formula & space group & method & result & observed \\
\hline
Br6RbV & #12 & r²SCAN & volumetric mass density 3.712 g/cm³; ⟨d_NN⟩ 2.580 Å; cell parameter a 10.39 Å; cell length b 7.439 Å; unit-cell edge length c 8.763 Å; conventional unit-cell parameter β 125.6 degrees & - \\
ClHTl & #139 & r²SCAN & volumetric mass density 4.551 g/cm³; cell parameter a 4.417 Å; Tl-site bond length averaged over the 5 nearest neighbours 3.125 Å & - \\
Al5Sn & #65 & r²SCAN & volumetric mass density 3.944 g/cm³; ⟨d_NN⟩ 2.816 Å; cell parameter a 4.185 Å; cell length b 12.71 Å; unit-cell edge length c 4.015 Å; Sn-site bond length averaged over the 12 nearest neighbours 2.981 Å & - \\
OSiTi2 & #160 & r²SCAN & volumetric mass density 4.762 g/cm³; ⟨d_NN⟩ 2.282 Å; cell parameter a 2.817 Å; unit-cell edge length c 21.29 Å; Si-site bond length averaged over the 6 nearest neighbours 2.687 Å & - \\
TaNb3AsP3 & Cm & r²SCAN & volumetric mass density 7.988 g/cm³; ⟨d_NN⟩ 2.546 Å; cell parameter a 12.00 Å; cell length b 3.355 Å; unit-cell edge length c 6.753 Å; conventional unit-cell parameter β 106.3 degrees & - \\
Ga2Se4Zn & #111 & GGA-PBEsol & volumetric mass density 5.283 g/cm³; ⟨d_NN⟩ 2.431 Å; cell parameter a 5.428 Å; unit-cell edge length c 5.554 Å; Zn-site bond length averaged over the 4 nearest neighbours 2.443 Å & Ga2Se4Zn (defect chalcopyrite, I-4): density = 5.21 g/cm³ (structure assignment uncertain) \\
Bi2OSr4 & #139 & r²SCAN & volumetric mass density 5.880 g/cm³; ⟨d_NN⟩ 2.888 Å; cell parameter a 5.023 Å; unit-cell edge length c 17.56 Å; avg. 1NN shell distance (Sr site) 2.652 Å & a = 4.995 Å (single crystal, 298 K, single-crystal X-ray diffraction) \\
Cd5MgTe7Zn & #8 & GGA-PBEsol & volumetric mass density 5.539 g/cm³; ⟨d_NN⟩ 2.751 Å; cell parameter a 32.45 Å; cell length b 4.542 Å; unit-cell edge length c 6.410 Å; conventional unit-cell parameter β 101.4 degrees & - \\